Formula  Space group  System  Functional  Result  expt.
InAl$_4$Sb$_5$  Imm2, #44  -  r²SCAN  a-axis length 4.420 Å; unit-cell parameter b 22.10 Å; lattice constant c 6.246 Å; crystallographic density D$_x$ 4.527 g/cm³; mean nearest-neighbour distance 2.685 Å; shortest In nearest-neighbour distance 2.801 Å  -
InGa$_2$Al$_2$As$_5$  I$\bar{4}$m2, #119  -1.5% [110] uniaxial strain  HSE  a-axis length 4.054 Å; lattice constant c 29.05 Å; crystallographic density D$_x$ 4.753 g/cm³; mean nearest-neighbour distance 2.478 Å; shortest Ga nearest-neighbour distance 2.462 Å; longest Ga–X distance (X = first-shell neighbor) 2.473 Å  -
gamma-TeO$_2$  P2$_1$2$_1$2$_1$, #19  -1.2% [100] uniaxial strain  r²SCAN  a-axis length 4.380 Å; unit-cell parameter b 4.885 Å; lattice constant c 8.806 Å; crystallographic density D$_x$ 5.626 g/cm³; mean nearest-neighbour distance 1.875 Å; shortest Te nearest-neighbour distance 1.859 Å  TeO2 (P212121): a = 4.351, b = 4.898, c = 8.576 Å (diffraction, on the paper's own axes); unstrained TeO2 (phase not stated): density 5.91 g/cm³ (one of two forms listed, form not named)
SrLaPt2Zn2  P-3m1  -  GGA-PBEsol  a-axis length 4.400 Å; lattice constant c 7.970 Å; crystallographic density D$_x$ 9.287 g/cm³; mean nearest-neighbour distance 2.759 Å  -
In$_2$GaF$_5$  I4mm, #107  -1% [110] uniaxial strain  r2SCAN+rVV10  a-axis length 5.837 Å; lattice constant c 8.868 Å; crystallographic density D$_x$ 4.335 g/cm³; mean nearest-neighbour distance 2.016 Å; shortest Ga nearest-neighbour distance 1.792 Å; longest Ga–X distance (X = first-shell neighbor) 1.871 Å  -
Ba$_2$Y$_2$LiAg$_3$  I4mm, #107  -  r²SCAN  a-axis length 5.418 Å; lattice constant c 15.79 Å; crystallographic density D$_x$ 5.612 g/cm³; mean nearest-neighbour distance 3.189 Å; shortest Ag nearest-neighbour distance 3.045 Å; longest Ag–X distance (X = first-shell neighbor) 3.834 Å  -
In$_2$AlAsSb$_2$  P3m1, #156  -  r²SCAN  a-axis length 4.441 Å; lattice constant c 10.86 Å; crystallographic density D$_x$ 5.146 g/cm³; mean nearest-neighbour distance 2.645 Å  -
Zn3AsCl3  Pm  -  r²SCAN  a-axis length 6.548 Å; unit-cell parameter b 4.036 Å; lattice constant c 6.729 Å; crystallographic density D$_x$ 3.528 g/cm³; mean nearest-neighbour distance 2.352 Å; conventional unit cell angle β 92.60 °  -
MgHgTe$_2$  Pmn2$_1$, #31  pressurized to 2 GPa  HSE  a-axis length 4.553 Å; unit-cell parameter b 9.038 Å; lattice constant c 6.406 Å; crystallographic density D$_x$ 6.048 g/cm³; mean nearest-neighbour distance 2.763 Å; shortest Hg nearest-neighbour distance 2.797 Å  -
Ca$_4$As$_2$BrI  R$\bar{3}$m, #166  -  r²SCAN  a-axis length 4.348 Å; lattice constant c 43.49 Å; crystallographic density D$_x$ 3.617 g/cm³; mean nearest-neighbour distance 3.005 Å; shortest I nearest-neighbour distance 3.401 Å; longest I–X distance (X = first-shell neighbor) 3.401 Å  -
ZrTiSe$_4$  P2/m, #10  (100)-plane biaxial strain: +1.5%  rVV10  a-axis length 6.040 Å; unit-cell parameter b 3.763 Å; lattice constant c 6.522 Å; crystallographic density D$_x$ 5.097 g/cm³; mean nearest-neighbour distance 2.637 Å; shortest Zr nearest-neighbour distance 2.715 Å  -
Co$_2$PdPt$_5$  I4/mmm, #139  +2.4% [001] uniaxial strain  r²SCAN  a-axis length 5.421 Å; lattice constant c 7.922 Å; crystallographic density D$_x$ 17.11 g/cm³; mean nearest-neighbour distance 2.711 Å; shortest Pt nearest-neighbour distance 2.711 Å; longest Pt–X distance (X = first-shell neighbor) 2.756 Å  -